Simulation summary

At the r²SCAN+D3(BJ) level, PdPt₅S₁₂ (C2/m, #12) shows a computed band-gap energy of 0.85 eV.

According to HSE, Ca₂Pt₄Si₃Ta (P4̄m2, #115) has a computed band-gap energy of 0.00 eV.

At the LDA level, Au₂BaS₃SeSi (C2, #5) (C2 ordering, 40% unlike pairs) shows a computed band-gap energy of 1.03 eV.

According to DSH, C₆H₂Cl₂O₄ (P2₁/c, #14) has a computed band-gap energy of 3.33 eV.

According to r²SCAN, Ag₃C (P6₃22, #182) (constrained to the Pd₃C lattice) has a computed band-gap energy of 0.00 eV.

At the GGA-PBEsol level, Bi₄Ta₃ (I4/mmm, #139) (constrained to the Ta₃Sb₄ lattice) shows a computed band-gap energy of 0.00 eV.

According to HSE06+D3, tellurium dioxide (C2/c, #15) has a computed band-gap energy of 3.84 eV. In experiments on TeO2 (P41212), the band gap is 3.58 eV (powder, 295 K, diffuse reflectance).

According to BLYP, CoCuPtTi (Pmmm, #47) has a computed band-gap energy of 0.00 eV.